Simulation summary

rock-salt ScN [Fm-3m], at 10 GPa by DFT-r2SCAN -> lattice constant a 4.446 Å, density 4.457 g/cm³, mean distance to the nearest neighbour 2.223 Å, shortest distance from N to its first shell of neighbours 2.223 Å, longest distance from N to its first shell of neighbours 2.223 Å, change in volume -4.220 % [measured: ScN (cubic, Fm-3m) at ambient pressure: density 4.21 g/cm³ (theoretical (fully dense) density); ScN (rocksalt, Fm-3m) at ambient pressure: a = 4.502 Å]
Ag1 Ge1 Mn1 Pt1 [#216] by AM05 -> calculated band gap 0.00 eV
LaScSi [I4/mmm], on the lattice of LaScGe by DFT (LDA) -> calculated band gap 0.00 eV
Cd2 Hg2 S3 Se1 [#156] by DFT-PBEsol (remark: without LO-TO splitting) -> top optical phonon 286 cm⁻¹
w-BN [#186], uniaxial strain ∥ [0001]: +3% by DFT (LDA) -> lowest optical phonon at the zone centre (negative if imaginary) 471.7 cm⁻¹, mean electronic relative permittivity 4.630 [measured: unstrained BN (phase not stated): electronic permittivity 4.5]
Ru1 Sn2 [#136] by DFT-PBE -> volume 24.3 Å³ per atom [measured: Ru1 Sn2 (I4/mcm): volume 19.37 Å³/atom (diffraction)]
Ga2 Li1 Pt1 [#225] by DFT-PBEsol -> volume 14.1 Å³ per atom [measured: volume 13.87 Å³/atom (diffraction)]
Cd1 Sb2 Ti1 [#160] by PET-OMAD-S (machine-learned potential) -> elastic constant C11 73.94 GPa, elastic constant C12 73.37 GPa, elastic constant C13 5.87 GPa, elastic constant C33 67.48 GPa, elastic constant C44 3.46 GPa
Zr4Co7Ge6 [Im-3m], +0.5% uniaxial strain along [110] by PET-OMAD-S (machine-learned potential) -> volume 13.9 Å³ per atom
Co1 Hg1 O2 [#33] by PBE+U -> largest spin moment on one atom 2.640 μB
NbZr2Al3N6 [P3m1] by DFT-PBE -> density of states within about 0.4 eV of the Fermi level 0.194 states/eV per atom
Cu4 Nb1 Ti1 [#38] by DFT-PBEsol -> calculated band gap 0.00 eV
Al2 La1 O6 Y1 [#121], +1.5% (001) biaxial strain by DFT-PBE -> strain normal to the (001) plane -1.070 %
Al1 As1 In1 P1 [#160], applied [1-100]–[0001] shear of +4.5% by MACE-MPA-0 (machine-learned potential) -> lowest optical phonon at the zone centre (negative if imaginary) 77.72 cm⁻¹
Mg2 O4 Si1 [#139], pressurized to 2.5 GPa by DFT-PBE -> volume 9.3 Å³ per atom [measured: Mg2 O4 Si1 (Pnma) at ambient pressure: volume 10.31 Å³/atom (77 K, diffraction)]
LiInS2 [P3m1] by MACE-MPA-0 (machine-learned potential) -> bulk modulus 34 GPa
Al1 Ga3 In2 P6 [#8], uniaxial strain ∥ [010]: +1.5% by DFT-PBEsol -> energy relative to the unstrained cell 1.689 meV/atom, uniaxial stress, positive in tension 1.660 GPa
honeycomb Na2IrO3 by DFT-PBE -> shortest distance from Ir to its first shell of neighbours 2.057 Å, longest distance from Ir to its first shell of neighbours 2.072 Å
Al2 Ga2 Ge1 O8 [#8] by HSE06@PBE -> calculated smallest direct gap 4.878 eV
half-Heusler YNiBi [#216] by DFT-PBE -> shear modulus (Hill average) 48.82 GPa, Young's modulus (Hill average) 121.7 GPa, elastic constant C11 162.3 GPa, elastic constant C12 38.67 GPa, elastic constant C44 41.66 GPa
Ge1 Ni1 Pd1 Si1 [#6], -1% (100) biaxial strain by DFT-PBEsol -> density of states within about 0.2 eV of the Fermi level 0.256 states/eV per atom, energy relative to the unstrained cell 2.216 meV/atom, mean in-plane stress, positive in tension -2.332 GPa
Cd1 S1 Se1 Sn1 [#160] by DFT-PBE -> calculated band gap 0.15 eV
Al [Fm-3m] by SCAN -> volume 16.1 Å³ per atom [measured: volume 16.41 Å³/atom (diffraction)]
Ag1 Co3 W2 [#166] by EAM (force field) -> shear modulus (Hill average) 79.24 GPa, Young's modulus (Hill average) 212.5 GPa, elastic constant C11 342.1 GPa, elastic constant C12 168.1 GPa, elastic constant C13 161.4 GPa, elastic constant C33 339.3 GPa